Computed values

MVS run on RuNi2Si3 [P4/mmm, #123], same cell size and shape as RuNi2Ga3 finished: density of states within about 0.2 eV of the Fermi energy = 0.313 states/eV per atom
HSE run on Tl2Li3I5 [C2/m] finished: average volume per atom = 35.0 A^3/atom
WC run on MgTi2Sn [P4/mmm, #123] finished: computed band-gap energy = 0.00 eV
HSE run on YNi2Si2 [I4/mmm, #139] finished: average volume per atom = 14.8 A^3/atom [measured: volume = 14.97 Å³/atom (diffraction)]
revTPSS run on L10 CoPt [P4/mmm], -1% uniaxial strain along [001] finished: density of states within about 0.2 eV of the Fermi energy = 0.943 states/eV per atom, mean Fermi speed = 4.189 10⁵ m/s, spin polarisation of the electronic states near the Fermi level = -58.99 %, max. atomic spin moment m_s = 1.910 Bohr magnetons, total energy per atom referenced to zero strain = 0.921 meV atom⁻¹, uniaxial stress (+ tensile, − compressive) = -2.304 GPa [measured: CoPt (P4/mmm): ordered moment = 1.7 μB (for Co, on a powder)]
HSE run on ordered VCoSi0.75Ge0.25 [P-43m, #215] finished: average volume per atom = 12.9 A^3/atom
HSE run on AgCuAl [P-6m2, #187] finished: stiffness matrix element C13 = 48.50 GPa, stiffness matrix element C33 = 211.6 GPa, stiffness matrix element C44 = 31.64 GPa, Poisson's ratio ν_H in the Hill approximation = 0.299, longitudinal sound velocity v_l (polycrystalline) = 4.807 km s⁻¹, aggregate shear-wave velocity V_S = 2.576 km s⁻¹
r²SCAN run on LiAg4H5 [I4/m, #87] finished: ρ = 6.781 g cm⁻³, mean NN distance = 1.902 Å, unit cell dimension a = 7.791 Å, lattice constant c = 3.578 Å, average distance from the H site to the atoms in its nearest-neighbour shell = 2.031 Å
r²SCAN run on Ca2AgPt3 [R-3m, #166] finished: ρ = 11.12 g cm⁻³, mean NN distance = 2.879 Å, unit cell dimension a = 5.484 Å, lattice constant c = 13.30 Å, average nearest-neighbor distance at the 6-coordinate Ag site = 2.724 Å
HSE run on Al5C3N [P63mc, #186], uniaxial strain ε = -1% along [11-20] finished: computed E_g^dir = 2.510 eV
MACE-MPA-0 (machine-learned potential) run on Nb2Se5 [C2/c, #15] finished: average volume per atom = 25.7 A^3/atom
PET-OMat-S (machine-learned potential) run on LaPtSn2Si [I4mm, #107] (remark: without LO-TO splitting) finished: highest Γ-point phonon frequency = 371 1/cm
HSE06+D3(BJ) run on NbS2H [R3m, #160] finished: heat of formation = -1.06 eV per atom
PET-OMat-S+D3(BJ) (machine-learned potential) run on BaAlGaSe4 [Ama2, #40], uniaxial strain ε = +1.5% along [001] finished: average volume per atom = 28.7 A^3/atom
SG4 run on CaPdAl6 [P4/mmm, #123], (001) biaxial strain, ε = -2.4% (remark: without LO-TO splitting) finished: highest Γ-point phonon frequency = 404 1/cm
r²SCAN run on TaAgZn2 [P4mm, #99] finished: resistivity ρ at 300 K = 10.7 μΩ-cm